Calculated properties

NbS<sub>5</sub>Ta in I4mm / revPBE / atomic volume 35 A^3/atom
titanium monosilicide in Pm-3m, at 1.5 GPa / MACE-MPA-0 (machine-learned potential) (remark: without LO-TO splitting) / highest phonon wavenumber at q = 0 (without LO–TO splitting) 250 cm-1
InO<sub>6</sub>V<sub>3</sub> in R3 / MACE-MPA-0 (machine-learned potential) (remark: doubtful) / C<sub>44</sub> 5.76 GPa / Poisson's ratio (Hill) 0.380 / polycrystalline longitudinal sound velocity 5.002 km s⁻¹ / aggregate shear-wave velocity V<sub>S</sub> 2.200 km s⁻¹ / θ<sub>D</sub> from the mean sound velocity 254.4 K
MoNi in R-3m / MACE-MPA-0 (machine-learned potential) / atomic volume 13 A^3/atom
GaInO<sub>3</sub> in Cm, +1% uniaxial strain along [001] / DFT-PBEsol / longest Ga–neighbour distance in the first coordination sphere 2.087 Å / average strain perpendicular to the loading direction -0.467 %
NRuTa in P4/nmm / DFT-PBEsol / C<sub>33</sub> 466.1 GPa / C<sub>44</sub> 144.6 GPa / free-carrier plasma energy averaged over all directions 5.339 eV / Drude plasma frequency for light polarized in the basal plane 6.307 eV / bare c-axis plasma frequency ω<sub>p</sub>,c 2.441 eV / orientationally averaged ρλ figure of merit 8.676 10⁻¹⁶ Ω m²
tetragonal zirconium oxysulfide, +1% uniaxial strain along [110] / GW (G0W0@PBE) / computed band gap 1.6 eV
CGa<sub>2</sub>S in P3m1 / PET-OMAD-S (machine-learned potential) / K<sub>0</sub> 89 GPa
calcium metaplumbate in Pm-3m / DFT-PBEsol (remark: doubtful) / electronic DOS in a window of about ±0.2 eV centered on the Fermi energy 0.104 states/eV per atom
CoFePd in I4mm / MACE-MPA-0 (machine-learned potential) (remark: doubtful: it relaxed to a cell whose proportions differ from the given one's by over 8%) / atomic volume 13 A^3/atom
silica in P6<sub>3</sub>22 / PBEsol+D3(BJ) / atomic volume 15 A^3/atom; vs observed: SiO2 (P3221): volume = 12.56 Å³/atom (diffraction)
AsAuIP in Pmm2 / r²SCAN+rVV10 / electronic DOS in a window of about ±0.2 eV centered on the Fermi energy 0.424 states/eV per atom / average band velocity magnitude at E<sub>F</sub> 7.768 10⁵ m/s
zinc indium selenide in Aem2 / SevenNet-0+D3(BJ) (machine-learned potential) / atomic volume 27 A^3/atom; vs observed: ZnIn2Se4 (I-4): volume = 26.60 Å³/atom (diffraction)
ordered PbSe<sub>0.5</sub>Te<sub>0.5</sub> in R-3m / DFT (LDA) / Voigt–Reuss–Hill shear modulus 30.26 GPa / Young's modulus (Voigt–Reuss–Hill average) 76.41 GPa / C<sub>11</sub> 92.75 GPa / C<sub>12</sub> 26.41 GPa / C<sub>13</sub> 42.31 GPa
calcium zirconate in P4mm, on the lattice of PbZrO3 / DFT-PBEsol (remark: doubtful) / directional harmonic mean hole mass ⟨1/m<sub>h</sub>*⟩⁻¹ 1.642 m_0
BaHfO<sub>6</sub>PbZr in Pmmm, +3% biaxial strain in the (001) plane / DFT-PBEsol / longest Pb–neighbour distance in the first coordination sphere 3.023 Å / out-of-plane strain normal to (001) -2.176 %
Ga2BP3 in Imm2, -3% biaxial strain in the (001) plane / DFT-PBEsol / CBM effective mass 0.29 m_0
Si<sub>11</sub>Sn in P-4m2, +3% biaxial strain in the (001) plane / DFT-r2SCAN / softest optical mode frequency at q = 0 (negative if unstable) 74.45 cm-1
TiMo3N4 in P-6m2, +2% biaxial strain in the (11-20) plane / DFT-r2SCAN / out-of-plane strain normal to (11-20) -1.134 %
FePd<sub>3</sub> in Pm-3m, on the lattice of Ni3Fe / SevenNet-0 (machine-learned potential) / polycrystalline longitudinal sound velocity 5.607 km s⁻¹ / aggregate shear-wave velocity V<sub>S</sub> 3.241 km s⁻¹ / θ<sub>D</sub> from the mean sound velocity 481.0 K
PtSi in F-43m / DFT-PBEsol / theoretical density 9.555 g/cm³ / mean distance to the closest neighbouring atom 2.327 Å / a 5.373 Å / shortest interatomic distance involving Pt 2.327 Å; vs observed: PtSi (MnP type, Pnma): density = 12.394 g/cm³ (X-ray density)
HMnSe<sub>2</sub> in Cmcm / PET-OMat-S (machine-learned potential) (remark: without LO-TO splitting) / highest phonon wavenumber at q = 0 (without LO–TO splitting) 952 cm-1
Ti2Fe4SnC in P4/mmm, -3.6% biaxial strain in the (100) plane, other dimensions held / DFT-PBE (remark: doubtful: it includes the strain energy of another functional's geometry) / E(ε) − E(0) 142.5 meV/atom
SnSi7C8 in P3m1 / DFT-PBE / computed band gap 0.9 eV
AsGaInSb in R3m / PBE+D3 (remark: doubtful: it includes the strain energy of another functional's geometry) / ΔE<sub>f</sub> -0.1 eV/atom
dinickel germanide in P6<sub>3</sub>/mmc / DFT (LDA) / electronic DOS in a window of about ±0.2 eV centered on the Fermi energy 0.637 states/eV per atom
Al<sub>2</sub>AsN in R3m / DFT-PBE / theoretical density 3.637 g/cm³ / mean distance to the closest neighbouring atom 2.065 Å / a 3.538 Å / c 18.06 Å / average As-site bond length (4 nearest neighbors) 2.379 Å
Pt<sub>3</sub>Se<sub>8</sub>Zr in P2/m / r²SCAN+rVV10 / electronic DOS in a window of about ±0.4 eV centered on the Fermi energy 0.204 states/eV per atom
Ga<sub>6</sub>S<sub>3</sub>Se<sub>2</sub>Te, two-dimensional (2D) nanosheet, -1.6% uniaxial strain along a shortest lattice vector / PET-OMat-S (machine-learned potential) / E(ε) − E(0) 1.466 meV/atom / 2D uniaxial stress σ (positive in tension) -0.972 N/m
HfZrO4 in Pmmn / GW (G0W0@PBE) / computed direct gap E<sub>g</sub>,dir 5.851 eV
AgFSSr in P4/nmm / SevenNet-0 (machine-learned potential) / atomic volume 19 A^3/atom
3C-SiC in F-43m, +3% uniaxial strain along [110] / HSE06@PBE / computed band gap 2.0 eV; vs observed: unstrained SiC (3C, F-43m): band gap = 2.4 eV (300 K)